Simulation summary

rhombohedral GaCu2Ba (space group R-3m), Ge_Ga center, with 12.5% germanium by DFT (PBE) -> lattice parameter a 4.333 angstrom, unit cell dimension c 17.00 angstrom, average bond length at the dopant site (6 nearest neighbors) 2.527 angstrom, ΔV_atom/V_atom -0.377 %
NiAl2 (space group I4/mmm), Ga substituting for Al, 1 in 18 by DFT (PBEsol) -> lattice parameter a 3.132 angstrom, unit cell dimension c 8.033 angstrom, average bond length at the dopant site (10 nearest neighbors) 2.622 angstrom, ΔV_atom/V_atom 0.068 %
Sn2GeSi3N8 (space group Pm) by DFT (PBE) -> lattice parameter a 7.983 angstrom, b lattice parameter 3.116 angstrom, unit cell dimension c 8.128 angstrom, density 4.710 g/cm³, average nearest-neighbor distance 1.815 angstrom, conventional-cell β 118.0 deg
trigonal Zn5CdO6 (space group P3m1), Cu_Zn center (site 1 of 5), 1 out of 15 by DFT (PBE) -> lattice parameter a 3.315 angstrom, unit cell dimension c 16.37 angstrom, average bond length at the dopant site (4 nearest neighbors) 2.000 angstrom, ΔV_atom/V_atom -0.158 %
trigonal ordered In0.75Ga0.25Te0.5Se0.5 (space group P3m1) by PBE+D3(BJ) -> lattice parameter a 4.118 angstrom, unit cell dimension c 17.00 angstrom
LiTaO3 (space group Cmcm) by DFT (PBEsol) -> lattice parameter a 6.589 angstrom, b lattice parameter 7.528 angstrom, unit cell dimension c 5.635 angstrom, density 5.606 g/cm³, average nearest-neighbor distance 1.903 angstrom, shortest nearest-neighbor distance 1.795 angstrom [measured: LiTaO3 (R3c): density 7.428 g/cm³ (stoichiometric composition)]
δ-Pd2Al3 (space group P-3m1), Ga substituting for Al (6-fold site), 1 in 18 by DFT (r2SCAN) -> lattice parameter a 4.205 angstrom, unit cell dimension c 5.192 angstrom, average bond length at the dopant site (6 nearest neighbors) 2.568 angstrom, ΔV_atom/V_atom 0.106 %
GaNO4 (space group I-4), Cd substituting for Ga, 1 in 4 by DFT (PBEsol) -> lattice parameter a 4.672 angstrom, unit cell dimension c 6.369 angstrom, average bond length at the dopant site (4 nearest neighbors) 2.156 angstrom, ΔV_atom/V_atom 4.646 %
rhombohedral GeSb2Te4 (GST124) (space group R3m), P_Te center (next to 3 Sb), 1 out of 16 by DFT (r2SCAN) -> lattice parameter a 4.213 angstrom, unit cell dimension c 42.69 angstrom, average bond length at the dopant site (3 nearest neighbors) 2.636 angstrom, ΔV_atom/V_atom -3.355 %
trigonal ordered Ge0.875Si0.125 (space group P3m1), Ga_Ge center (site 2 of 7), with 3.57% gallium by DFT (r2SCAN) -> lattice parameter a 3.975 angstrom, unit cell dimension c 13.09 angstrom, average bond length at the dopant site (4 nearest neighbors) 2.421 angstrom, ΔV_atom/V_atom -0.017 %
trigonal SnGe4Si (space group P3m1) by DFT (PBE) -> lattice parameter a 4.152 angstrom, unit cell dimension c 20.27 angstrom
monoclinic ordered Si1.5Ge0.5CO2 (space group C2) by r²SCAN+D3(BJ) -> lattice parameter a 4.216 angstrom, b lattice parameter 12.13 angstrom, unit cell dimension c 4.216 angstrom, density 3.773 g/cm³, average nearest-neighbor distance 1.716 angstrom, conventional-cell β 90.23 deg
InGa3O6 (space group Cm) by DFT (PBEsol) -> lattice parameter a 12.60 angstrom, b lattice parameter 3.141 angstrom, unit cell dimension c 5.942 angstrom
β-iron monoboride by DFT (PBE) -> lattice parameter a 5.439 angstrom, b lattice parameter 2.949 angstrom, unit cell dimension c 4.004 angstrom, density 6.894 g/cm³, average nearest-neighbor distance 1.968 angstrom, shortest nearest-neighbor distance 1.792 angstrom [measured: a = 5.51, b = 2.95, c = 4.06 Å (powder, room-temperature XRD, on the paper's own axes), density 6.73 g/cm³ (orthorhombic, theoretical density)]
rhombohedral ordered Mg0.5Zn0.5GeO3 (space group R3), In_Zn center, 1 out of 4 by DFT (PBEsol) -> lattice parameter a 5.020 angstrom, unit cell dimension c 13.97 angstrom, average bond length at the dopant site (3 nearest neighbors) 2.103 angstrom, ΔV_atom/V_atom 3.147 %
orthorhombic ordered RhGe0.5Si0.5 (space group Pmn2_1) by DFT (PBE) -> lattice parameter a 3.200 angstrom, b lattice parameter 5.684 angstrom, unit cell dimension c 6.487 angstrom, density 8.627 g/cm³, average nearest-neighbor distance 2.463 angstrom, shortest nearest-neighbor distance 2.440 angstrom